Calculated properties

Crystal & Space group & System & Functional & Remark & Cell volume per atom [Å^3/atom] & experimental value \\
\hline
Al$_{3}$B$_{3}$N$_{5}$As & Amm2 & - & LDA & - & 11 & - \\
VTaTi$_{2}$C$_{4}$ & C2/m & under biaxial strain of -1.5% in the (001) plane & GFN1-xTB (tight binding) & - & 8 & - \\
zinc-blende GaSb & F$\bar{4}$3m & - & PBE & - & 30 & - \\
ZrTe$_{2}$ & P$\bar{3}$m1 & under biaxial strain of +1.5% in the (0001) plane & LDA & - & 28 & - \\
W2MoS6 & Cm & +1.2% biaxial strain in the (001) plane & GFN1-xTB (tight binding) & - & 17 & - \\
VO$_{2}$ & I4$_{1}$/amd & - & PBEsol & - & 11 & VO2 (P21/c): volume = 9.79 Å³/atom (diffraction) \\
MoSiC$_{2}$ & Ima2 & - & r2SCAN & - & 12 & - \\
InGa3AlSbAs4 & Cm & - & r2SCAN & - & 25 & - \\
Hg2SnSe4 & I-4 & -2% biaxial strain in the (001) plane & MACE-MPA-0+D3(BJ) (machine-learned potential) & - & 28 & unstrained Hg2SnSe4 (I-4): volume = 27.55 Å³/atom (diffraction) \\
SnCsBr$_{2}$I & Amm2 & [001] axis strained uniaxially by -1% & PBEsol & - & 41 & - \\
SiGe & I-4m2 & - & GFN1-xTB (tight binding) & doubtful: it relaxed to a cell whose proportions differ from the given one's by over 8% & 18 & - \\
α-PbCsI$_{3}$ & - & - & SevenNet-0 (machine-learned potential) & - & 52 & PbCsI3 (Pnma): volume = 44.51 Å³/atom (295 K, diffraction) \\